First-principles data

r2SCAN meta-GGA predicts that zinc-blende Sn0.5Ge0.5 has a volume of 28.8 Å³/atom. r2SCAN meta-GGA predicts that tetragonal Sc2InN3 (space group I4/mmm) (+0.75% [110] uniaxial strain) has a volume of 11.9 Å³/atom. PW91 predicts that Rb2Ag2Ti2PN3 (space group Fmm2) has a mean electron effective mass of 0.45 m_e. DFT (PBE) predicts that tetragonal ordered Ge0.25Si0.75O2 (space group P-4) (+3% [100] uniaxial strain) has a mean electron effective mass of 0.60 m_e. vdW-DF-cx gives t-hafnia a computed smallest direct gap of 4.675 eV. Measurements on HfO2 (monoclinic, P21/c) find a smallest direct gap of 5.61 eV (powder, 300 K, diffuse reflectance). PBE+D3(BJ) predicts that trigonal antimony triiodide (SbI3) (space group P-31m) has a static dielectric constant of 17.5. In the lab, SbI3 (R-3) shows a static permittivity of 9.1 (293 K, at 375 MHz). DFT (PBEsol) predicts that a sheet of Mo2SSe3 (+2% uniaxial strain in its plane, at right angles to a shortest lattice vector) (remark: doubtful) has an ionization energy of 5.37 eV. DFT (PBE) gives tetragonal Rb6PbO5 (space group I4mm) a computed band gap of 1.15 eV. rev-vdW-DF2 predicts that orthorhombic MnTiS2Br2 (space group Pmm2) has a density of states within about 0.2 eV of the Fermi level of 0.625 states/eV per atom, a spin polarisation near the Fermi level of -7.94 % and a largest spin moment on one atom of 3.663 μB. HSE06 hybrid DFT gives tetragonal Ba2ZrTiO6 (space group P4/mmm) (+1.2% biaxial strain parallel to (001)) a computed smallest direct gap of 3.822 eV. DFT (PBE) gives orthorhombic MgCdZn2O4 (space group Pmm2) (-1% biaxial strain parallel to (100)) a mean electron effective mass of 0.15 m_e. GFN1-xTB (tight binding) gives tetragonal ZrMoS5 (space group I4mm) (pressurized to 4 GPa) a volume of 23.3 Å³/atom.